- Cu10InSn (space group C2/m), biaxially strained by -0.8% in the (010) plane: HSE06 computed band gap 0.00 eV
- KCuSe (space group P6_3/mmc): r2SCAN0 computed band gap 2.17 eV
- Ca3NSb (space group Pm-3m), at 3 GPa: WC computed band gap 0.26 eV
- TiNiAl2 (space group Cmcm), in the unit cell of ScNiAl2: HISS computed band gap 0.00 eV
- Nb2Pt (space group I4/mcm): HSE12 computed band gap 0.00 eV [measured: Nb2Pt (P42/mnm): band gap = 0 eV (a metal, no gap)]
- ScHfO2 (space group P63/mmc): HSE06 computed band gap 0.00 eV
- Ag4Zn2Si2Se3S5 (space group P1), +1.5% axial strain in the [100] direction: r2SCAN0 computed band gap 3.49 eV
- Ga3NP2 (space group P63mc): r2SCANh computed band gap 0.20 eV
- MgScPdNi (space group F-43m): HSE06 computed band gap 0.00 eV
- zinc hexafluorostannate (space group R-3), biaxially strained by +1.5% in the (0001) plane: HSE06 computed band gap 6.34 eV
- HfZr2TiO8 (space group Cmmm): PBEsol computed band gap 2.57 eV
- MgZn4O5 (space group I4/mmm): r²SCAN (remark: doubtful: two programs disagree under PBEsol) computed band gap 1.90 eV [measured: Mg0.2Zn0.8O (wurtzite, P63mc): band gap = 3.58 eV (film, 300 K, UV-Vis transmittance and reflectance)]
- RuRh3Al4 (space group P4/mmm), in the unit cell of RuCo3Al4: r²SCAN computed band gap 0.00 eV
- BeZn3S4 (space group I-42m): r²SCAN computed band gap 3.37 eV
- ZnCd3As4O14 (space group C2): HSE06 computed band gap 3.84 eV
- orthorhombic sodium fluoborate: DD-RSH-CAM computed band gap 16.07 eV
- SrScRu2Ge2 (space group P4mm): MS0 computed band gap 0.00 eV
- CdZn3Se3Te (space group Cm): WC computed band gap 0.36 eV
- Cu2Ga2Se3Te (space group C2): vdW-DF3-opt2 (remark: doubtful: the gap is so narrow that the bands may be crossed or inverted) computed band gap 0.06 eV
- Ni5PtB6 (space group Cm): r²SCAN computed band gap 0.00 eV
- Sn6STe5 (space group P-3m1), biaxially strained by -4.5% in the (10-10) plane: LDA computed band gap 0.00 eV
- γ-CuBr (space group F-43m), at 1.5 GPa: SCAN computed band gap 0.90 eV [measured: CuBr (F-43m) at ambient pressure: band gap = 3.07 eV (1.6 K)]
- silver selenate (space group Fddd): r2SCAN0+SOC computed band gap 3.01 eV
- OsTlCl6 (space group R-3m): r²SCAN computed band gap 1.22 eV